Calculated properties

[HSE06] Ir4Hg3Si (space group I4/mmm): calculated energy gap = 0.0 eV
[r2SCAN+D3(BJ)] C8H2F4Se4 (space group C2/m, monoclinic), at 4.5 GPa (remark: doubtful): orientationally averaged effective hole mass (harmonic average) = 2.952 m_0
[r2SCAN] HfTiAu8Zn6 (space group Cmmm, orthorhombic), +1.2% [100] uniaxial strain: unit cell dimension a = 6.867 Å, lattice parameter b = 13.12 Å, c-axis lattice parameter = 5.795 Å, mass density = 13.96 g/cm^3, average nearest-neighbor distance = 2.744 Å, minimum first-shell coordination distance d_min of Au = 2.715 Å
[vdW-DF-C09] TaMnNi5Rh (space group Pmmm, orthorhombic): density of states within about 0.2 eV of the Fermi energy = 0.811 states/eV per atom, spin polarization near E_F = 3.16 %, maximum spin magnetic moment on a single atom = 3.284 μB
[r2SCAN-L] S (space group Pm-3m, cubic), at 1.5 GPa (remark: doubtful): average v_F = 14.44 10⁵ m/s
[EAM (force field)] Zr2Fe3Ni (space group R-3m) (remark: not the ground state): G_VRH = 92.02 GPa, E_Hill = 237.8 GPa, second-order elastic constant C11 = 305.5 GPa, second-order elastic constant C12 = 127.2 GPa, second-order elastic constant C13 = 127.4 GPa, second-order elastic constant C33 = 343.6 GPa
[rMS-RPBEl] SrMg2Au2Al2 (space group R-3m, rhombohedral): formation energy from the elements = -0.5 eV atom⁻¹
[HSE06] Ba3ZnS4 (space group R-3c, rhombohedral): electron effective mass m* = 0.86 m_0
[PBEsol+SOC] Ga3Al3P4As2 (space group P3m1): electron effective mass m* = 0.35 m_0
[PBEsol] ZnInAsS (space group R3m), on the lattice of CdInAsS: average nearest-neighbor distance = 2.544 Å, mean bond length between the Zn site and its 4 nearest neighbours = 2.548 Å
[HSE06] Ti3Pd5 (space group P4/mmm, tetragonal), -2.4% [100] uniaxial strain: density of states within about 0.2 eV of the Fermi energy = 0.469 states/eV per atom, elastic strain energy = 1.051 meV atom⁻¹, stress along the uniaxial loading direction (positive for tension) = -0.840 GPa
[rSCAN] Cu2BiSbS2Cl4 (space group Amm2): electron effective mass m* = 0.46 m_0
[HISS+SOC] In8P7Sb (space group P-4m2, tetragonal): electron effective mass m* = 0.10 m_0
[SevenNet-0+D3(BJ) (machine-learned potential)] CClN (space group I4mm): volume = 24 Å^3/atom; vs experiment: CClN (Pmmn): volume = 21.63 Å³/atom (diffraction)
[PET-OMAD-S (machine-learned potential)] SrMoS4 (space group I41/amd, tetragonal): volume = 28 Å^3/atom
[SevenNet-l3i5 (machine-learned potential)] Sr2ZrTaO6 (space group Fm-3m): bulk modulus K = 157 GPa